Computed values

ordered MgS0.25Te0.75 (space group Pmm2) / MS0 / calculated band gap 2.57 eV
Mg2GeO4 (space group Fd-3m) / HSE06 / calculated band gap 5.28 eV [expt.: Mg2GeO4 (spinel, Fd-3m): optical gap = 5.1 eV (film, spectroscopic ellipsometry)]
AlS (space group P63/mmc), on the lattice of GaS / HSE06+D3 / calculated band gap 2.29 eV
Sb2ZrO5 (space group Cmc21) / PBEsol / calculated band gap 2.35 eV
Ge2SnS2Te (space group P3m1) / HLE17 / calculated band gap 0.87 eV
Cs2CaCd2S4 (space group C2/m), +2.4% uniaxial strain along [100] / HSE06 / calculated band gap 3.00 eV
In2AlN3 (space group I-4m2), +1.5% biaxial strain in the (001) plane, other dimensions held / HSE06 / calculated band gap 1.43 eV
TiGeP2O (space group Cc) / PBEsol+DMFT / calculated band gap 0.93 eV
As2SiO5 (space group Cmc21) / DD-RSH-CAM / calculated band gap 6.22 eV
GdScO2 (space group R-3m), at 8 GPa / HSE06 / calculated band gap 0.00 eV
BaSr2CaSe4 (space group Cmmm) / evGW@r²SCAN / calculated band gap 3.77 eV
Rh2O3(II)-type In2O3, +3% biaxial strain in the (010) plane / HLE17 / calculated band gap 1.51 eV [expt.: unstrained In2O3 (cubic bixbyite, Ia-3): band gap = 2.7 eV (single crystal, photoemission)]